LiSc₂Os (111) (space group #225), another cut / DFT (r2SCAN) / work function 2.85 eV
Ga₁₆PN₁₅ (space group #156) / r2SCANh / theoretical band gap with spin-orbit coupling 2.08 eV / density 5.99 g/cm³ / energy above competing phases 76 meV/atom
Zr₂ON₂ (space group #12), Rh-for-Zr substitution / r2SCAN, against HSE06's band edges / defect's donor level, below the conduction-band bottom 2.08 eV / defect's acceptor level, above the valence-band top 1.21 eV / defect's deepest level, from the nearer band edge 1.21 eV
FeSi₃₁ (space group #217) / DFT (r2SCAN) / density 2.41 g/cm³ / energy above competing phases 107 meV/atom / cohesive energy 4.59 eV/atom
zinc-blende GaBi (space group F-43m) / DFT (r2SCAN) / formation energy -0.03 eV/atom
Mg₂₆CoO₂₇ (001) (space group #225) / DFT (r2SCAN) / ionization potential 3.58 eV
CdZn₃Se₄ (space group #215), In-for-Cd substitution / the study of a defect (r2SCAN, against HSE06's band edges) / defect's formation energy in mid-gap, under the growth that favours it -0.25 eV
Zn₁₆AsS₁₅ (space group #217) / hybrid DFT (HSE06) / volume 20.1 Å³/atom
Sc₂Au (102) (space group #62) / DFT (LDA) / work function 3.19 eV
CuMg₂₆O₂₇ (space group #139) / DFT (r2SCAN) / density 3.75 g/cm³ / energy above competing phases 11 meV/atom / cohesive energy 5.21 eV/atom
beta-molybdenum diboride (011̄5) (space group #166) / r2SCAN+rVV10 / work function 4.52 eV
wurtzite gallium(III) nitride (space group #186) / r2SCANh / theoretical band gap 3.13 eV [lab value: band gap 3.4 eV (hexagonal)]
cubic antiperovskite Ba₃SnO (110) / r2SCAN+rVV10 / work function 1.70 eV
LaRhGe₂ (space group #63) / r2SCAN+rVV10 / magnetic moment 0.00 μB/atom
LiSc2Tc (space group Fm-3m), (331) surface / DFT (r2SCAN) / surface energy 1.43 J/m2
hexagonal vanadium diboride / r2SCAN+rVV10 / theoretical band gap 0.00 eV [lab value: band gap 0 eV (a metal, no gap)]
CaIr₂Ge₂ (space group #139) / r2SCAN+rVV10 / magnetic moment 0.00 μB/atom
Ca₂MgIr₂ (101) (space group #71) / DFT (r2SCAN) / surface energy 1.04 J/m2
Ca2Ir2Cd (space group Immm) / DFT (r2SCAN) / density 8.80 g/cm³ / energy above competing phases 71 meV/atom / cohesive energy 4.30 eV/atom / states at Fermi level 0.46 per eV per atom
w-aluminium nitride, Zn-for-Al substitution / r2SCAN, against HSE06's band edges / defect's acceptor level, above the valence-band top 1.31 eV / defect's deepest level, from the nearer band edge 1.31 eV
Heusler LiRhGa₂ (111), another cut / r2SCAN+rVV10 / surface energy 1.23 J/m2
Zn₁₆S₁₅F (211) (space group #217) / DFT (r2SCAN) / surface energy 0.51 J/m2
thallium(I) orthophosphate (space group #173) / DFT (r2SCAN) / magnetic moment 0.00 μB/atom
Sr₂CuO₂Br (0001) (space group #166), another cut / DFT (r2SCAN) (remark: may be polar) / surface energy 1.42 J/m2
TiSi₃₁ (100) (space group #217) / DFT (r2SCAN) (remark: may be polar) / surface energy 1.50 J/m2
hP12-tungsten diboride (101̄2) (space group #194) / r2SCAN+rVV10 / work function 4.77 eV
Zn₃Al (213) (space group #139) / r2SCAN+rVV10 / work function 4.24 eV
AlSi₃₁ (space group #217) / DFT (r2SCAN) / formation energy 0.03 eV/atom
iron trigallide (space group #136) / DFT (r2SCAN) / magnetic moment 0.00 μB/atom
YCu₂₆ (space group #225) / DFT (PBEsol) / volume 11.9 Å³/atom
Au₂ZrAl (110) (space group #225) / r2SCAN+rVV10 / surface energy 1.62 J/m2
Au₂HfAl (111) (space group #225) / r2SCAN+rVV10 / surface energy 1.45 J/m2